Calculated properties

alpha-Fe2O3 in R-3c by PBE => shear modulus of a randomly oriented polycrystal 68.4 GPa, Young's modulus of a randomly oriented polycrystal 181 GPa, isotropic transverse contraction ratio 0.323, C11 282 GPa, C12 136 GPa, C13 111 GPa [measured: shear modulus 95.2 GPa (hematite), Young's modulus 228 GPa (298 K), Poisson's ratio 0.308 (hematite, polycrystal, 298 K, ultrasonic interferometry), C11 355.9 GPa (single crystal, 298 K, ultrasonic)]
CoB in Pnma, #62 by PBE+D3 => Co spin moment 0.00 μB
Mo3Sb7 in Im-3m, #229 by r2SCAN+D4 => Mo spin moment 0.00 μB
TmIn3 in Pm-3m by vdW-DF-cx => cell volume per atom 23.4 Å³/atom [measured: volume 23.72 Å³/atom (diffraction)]
tetragonal CsPb2Br5 in I4/mcm, #140, on the r2SCAN+rVV10 structure by an optimally tuned hybrid with spin-orbit coupling => theoretical band gap E_g 4.14 eV [measured: optical gap 3.8 eV (powder, diffuse reflectance onset)]
Ca2N in R-3m, #166 by r2SCAN+rVV10 => cell volume per atom 23.7 Å³/atom [measured: volume 24.02 Å³/atom (298 K, diffraction)]
cubic NaClO3 by r2SCANh => theoretical minimum direct band gap 7.29 eV
YNi2B2C in I4/mmm, #139 by r2SCAN => a 3.519 Å, c lattice constant 10.404 Å [measured: a = 3.529, c = 10.538 Å (300 K)]
inverse Heusler Fe2CoGa by revTPSS => Fe spin moment 2.56 μB, Co spin moment 1.12 μB
Pr2Te4O11 in C2/c, #15 by PBE => a 12.869 Å, lattice constant b 5.342 Å, c lattice constant 16.783 Å, unit cell parameter beta 104.36 degrees
tetragonal TlSe by revPBE => cell volume per atom 32.5 Å³/atom [measured: volume 28.02 Å³/atom (diffraction)]
TiBe12 in I4/mmm by AM05 => C33 312 GPa, C44 132 GPa, C66 118 GPa
Cs2AgBiBr6 in Fm-3m by PBE (remark: the highest polar mode's) => ω_TO(Γ) 126 1/cm
Rb3Sb2Br9 in P-3m1, #164 by HSE06+D3 => theoretical band gap E_g 2.29 eV [measured: optical gap 2.48 eV]
D022 TiAl3 in I4/mmm, #139 by optB88-vdW => E_form -0.40 eV/atom [measured: formation enthalpy -34 kcal/mol, or -0.369 eV/atom]
wakefieldite (YVO4), on the r2SCAN structure by PBEsol (remark: on the structure from r²SCAN, of the electrons alone, at long wavelengths) => real part of the refractive index 2.07, Δn 0.208 [measured: refractive index 1.98 (zircon type, at 589 nm, synthetic), size of the birefringence 0.2225 (single crystal, at 633 nm, 298 K)]
fcc Pb by optB88-vdW => a 5.024 Å [measured: a = 4.95 Å (polycrystal, 298 K, X-ray powder diffraction)]
Cd4As2Br3 in Pa-3, #205 by rVV10 => cell volume per atom 29.4 Å³/atom [measured: volume 27.95 Å³/atom (150 K, diffraction)]
Li2In2GeSe6 in Cc by PBE0 => theoretical band gap E_g 2.86 eV [measured: band gap 2.3 eV]
rock-salt EuS by B3LYP => C33 110 GPa, C44 28.5 GPa, C66 28.5 GPa [measured: C44 27.3 GPa (cubic, 77 K)]
SrMgSnSe4 in Fdd2, #43, on the r2SCAN+rVV10 structure by r2SCANh => theoretical band gap E_g 2.97 eV [measured: SrMgSnSe4 (orthorhombic): band gap 1.8 eV]
spinel CuRh2S4 in Fd-3m by rev-vdW-DF2 => cell volume per atom 16.9 Å³/atom [measured: volume 16.76 Å³/atom (diffraction)]
CsSbSe2 in P21/c, #14 by r2SCAN0 => theoretical minimum direct band gap 3.02 eV
Cs2ZnGe3S8 in P21/c, #14 by vdW-DF3-opt2 (remark: it relaxed far from the starting structure) => theoretical band gap E_g 1.88 eV [measured: Cs2ZnGe3S8 (phase not stated): band gap 3.32 eV]